According to DFT (PBEsol), Ni7Mo2 (space group C2/m) (remark: doubtful: it relaxed to a cell whose proportions differ from the given one's by over 8%) has a density of electronic states g(E) within roughly 0.2 eV on either side of the Fermi level of 0.918 states/eV per atom.

According to GLLB-SC, C10H4N2S2 (space group P-1) (at 4 GPa) has a hole effective mass (harmonic mean over directions) of 1.270 m0.

At the r2SCAN meta-GGA level, SnMgPb3Se5 (space group R-3m) (R-3m-type order, 33% pairs of dissimilar atoms) shows a hole effective mass (harmonic mean over directions) of 0.146 m0 and a configurational energy (R3m ordering taken as zero) of 0.033 meV per atom.

At the HSE06+D3(BJ) level, Hf4ZrS9Te (space group P3m1) (+1% biaxial strain in the (0001) plane) shows a computed band gap E_g of 0.00 eV.

At the HSE06 hybrid DFT level, CmCl3 (space group P6_3/m) shows a magnetic moment of 1.75 μ_B/atom.

At the HSE06 hybrid DFT level, YSeH (space group P-6m2) shows a formation enthalpy of -1.65 eV atom⁻¹.

At the LAK level, Ge2HfZrO6 (space group Pm) shows a computed direct gap E_g,dir of 4.039 eV.

At the r2SCAN meta-GGA level, BiZrSc (space group I4/mmm) (under biaxial strain of -1.5% in the (110) plane) shows a density of electronic states g(E) within roughly 0.2 eV on either side of the Fermi level of 1.020 states/eV per atom, an energy relative to the unstrained structure of 5.963 meV per atom and a mean in-plane normal stress in the tension-positive convention of -2.683 GPa.

At the HSE06 hybrid DFT level, PtHfSr2O6 (space group C2/m) (at 20 GPa) shows a computed direct gap E_g,dir of 3.974 eV and a hole effective mass (harmonic mean over directions) of 2.460 m0.

At the DFT (PBEsol) level, Sr4TaNbN2O6 (space group Amm2) shows a formation enthalpy of -2.61 eV atom⁻¹.

At the SG4 level, body-centered cubic Mo (uniaxially strained by +1.2% along [001]) shows a cell volume per atom of 15.4 Å^3/atom. Experiment gives unstrained Mo (Im-3m) a volume of 15.58 Å³/atom (diffraction).

At the rVV10 level, MnCa2O3Br (space group P4/nmm) (remark: not the ground state) shows a magnetic moment of 0.57 μ_B/atom.